GeSnSe₄, atomically thin sheet, lattice fixed to that of ZrSnSe₄ by DFT-PBE → EA 5.7 eV
WMoSe4 [P-3m1], +3% biaxial strain in the (0001) plane, other dimensions held by rev-vdW-DF2 → computed band-gap energy 0.6 eV [observed: Mo0.5W0.5Se2 (monolayer, P63/mmc): optical gap = 1.65 eV (monolayer, 12 K, photoluminescence)]
AlB₃P₄ [P-43m, no. 215], +1.5% [111] uniaxial strain by DFT-PBEsol (remark: doubtful) → relative permittivity ε_r (electronic contribution, averaged over directions) 10.11
indium gallium aluminum nitride (InGaAl₂N₄) [P-42m, no. 111] by DFT (LDA) → length of lattice vector a 4.530 Å, c lattice constant 4.512 Å, mass density 5.282 g/cm³, average distance from each atom to its closest neighbor 1.931 Å, minimum first-shell distance around Ga 1.953 Å, maximum first-shell Ga–neighbour separation r_max 1.953 Å
NaPF₆ [Fm-3m, no. 225] by PET-OMAD-S (machine-learned potential) → polycrystalline longitudinal sound velocity 3.913 km/s, transverse wave speed c_T in a polycrystalline solid 2.035 km/s, Debye characteristic temperature from elastic data 273.6 K
SnSi2Ge3 [Imm2], +2.4% biaxial strain in the (001) plane, other dimensions held by DFT-PBEsol → average distance from each atom to its closest neighbor 2.466 Å, minimum first-shell distance around Sn 2.627 Å, maximum first-shell Sn–neighbour separation r_max 2.682 Å
cesium potassium chromium fluoride (CsKCrF₆) [F-43m, no. 216] by CHGNet 0.3.0 (machine-learned potential) → lowest Γ-point phonon frequency excluding acoustic modes (imaginary reported as negative) -25.13 cm^-1
lanthanum yttrium scandium oxide (La₂YScO₆) [P3m1, no. 156] by PBE0 → computed band-gap energy 5.6 eV
wurtzite InN [P63mc] by rSCAN → cell volume per atom 16 Å³ per atom [observed: volume = 15.39 Å³/atom (diffraction)]
α-Fe by r2SCAN+rVV10 → mean density of states in a window of roughly ±0.2 eV centred on E_F 0.725 states/eV per atom, mean Fermi speed 4.479 10⁵ m/s, spin polarization near the Fermi level -65.90 %, arithmetic mean of the Voigt and Reuss shear moduli 70.04 GPa, E_VRH 185.8 GPa, single-crystal elastic constant C11 229.9 GPa [observed: shear modulus = 81.6 GPa (293 K, soft), Young's modulus = 210 GPa (welded), C11 = 230 GPa (α, single crystal, 298 K)]
theta-CuGa₂ [P4/mmm, no. 123] by PBE+D3(BJ) → cell volume per atom 15 Å³ per atom [observed: volume = 15.59 Å³/atom (diffraction)]
TiTaNb2Ir8 [R3m] by PET-OMat-S (machine-learned potential) (remark: without LO-TO splitting) → top zone-centre optical mode 277 cm^-1